Computed values

GFN1-xTB (tight binding) gives monoclinic W2S3 (#11) ((001) plane strained biaxially by +1%, remaining dimensions unchanged) a DOS within ~0.2 eV of E_F of 0.249 states/eV per atom, a strain energy of 2.228 meV/atom and a mean in-plane stress (negative in compression) of 2.159 GPa. HSE06 predicts that orthorhombic Ni6Al5Pb (#65) has a computed E_g of 0.0 eV. GGA-PBEsol predicts that Ca4RuO6 (R-3c) (-2.4% uniaxial strain along [0001]) has a DOS within ~0.4 eV of E_F of 0.267 states/eV per atom, an electron spin polarization in an energy window around E_F of -73.89 %, a maximum spin magnetic moment on a single atom of 1.352 μB, a strain energy of 5.054 meV/atom and a uniaxial stress (tension positive) of -5.404 GPa. vdW-DF3-opt2 gives monoclinic C18H10Cl2N2 (#14) (remark: doubtful: it includes the strain energy of another functional's geometry) a ΔH_f of 0.0 eV atom⁻¹. r²SCAN predicts that tetrataenite (NiFe) has a net magnetic moment μ of 1.8 μ_B/atom. In the lab, Fe0.5Ni0.5 (alloy, Fm-3m) shows a saturation moment per atom of 1.56 μB (single crystal, 300 K, disordered, volume magnetization). evGW0@r2SCAN predicts that monoclinic Cs2BaPb2Te4 (#12) (shear strain of +3.6% between the [001] and [010] directions) has a computed smallest valence-to-conduction band gap at the same k-point of 1.628 eV. TM predicts that trigonal V3S5Se (#156) has a computed E_g of 0.0 eV. GGA-PBEsol predicts that tetragonal Ti8Fe3Ag (#123) has a ΔH_f of -0.2 eV atom⁻¹. HSE06 gives orthorhombic La2AlSi2 (#71) a compression modulus of 76 GPa. GGA-PBEsol gives Li3SbTe4 (Cmmm) a DOS within ~0.2 eV of E_F of 0.212 states/eV per atom. HSE06 gives tetragonal Mg4LaAl3 (#123) a computed E_g of 0.0 eV. GGA-PBEsol predicts that distorted-rutile niobium dioxide (#88) ((001) biaxial strain, ε = +1%) has an average volume per atom of 12 A^3/atom. When unstrained NbO2 (I41/a) is measured, the volume is 11.68 Å³/atom (diffraction).